Computed values

tetragonal NaAsF6 (I4/m, no. 87) | r²SCAN | formation energy: -2.58 eV per atom
hexagonal LiCu2Sn (P63/mmc, no. 194) | r²SCAN | phonon-limited resistivity at 300 K: 7.4 μΩ cm
hexagonal NbNi4Ga4 (P63/mmc, no. 194) | a learned potential, quasi-harmonic to first order, on a structure that the potential relaxed and DFT didn't | mean linear thermal expansion at 300 K by a learned potential: 11.7 10⁻⁶/K | mean linear thermal expansion from 300 to 1000 K by a learned potential: 12.3 10⁻⁶/K | mean Grüneisen parameter at 300 K by a learned potential: 1.85 | thermal pressure coefficient at 300 K by a learned potential: 5.22 MPa/K | thermal expansion along a at 300 K by a learned potential: 13.3 10⁻⁶/K | thermal expansion along b at 300 K by a learned potential: 13.3 10⁻⁶/K
SrZrP2 (R-3m) | r2SCAN+rVV10 | magnetic moment: 0.00 μB per atom
Na2Ca5O5 (I4/mmm) | r²SCAN | density: 2.67 g/cm³ | energy above competing phases: 91 meV/atom | cohesive energy: 4.82 eV/atom | states at Fermi level: 0.10 per eV per atom
tetragonal ZrGa3 (I4/mmm, no. 139) | r²SCAN | density: 7.25 g/cm³ | energy above competing phases: 12 meV/atom | cohesive energy: 4.06 eV/atom | states at Fermi level: 0.26 per eV per atom
rock-salt LaAs | r²SCAN | volume: 29.9 Å³ per atom; vs expt.: volume = 28.72 Å³/atom (diffraction)
NaTlCl4 (P4/nbm) | r²SCAN | electronic permittivity: 2.93 | lowest optical vibration: -38 cm⁻¹ | highest vibration at Γ, with the longitudinal shift: 307 cm⁻¹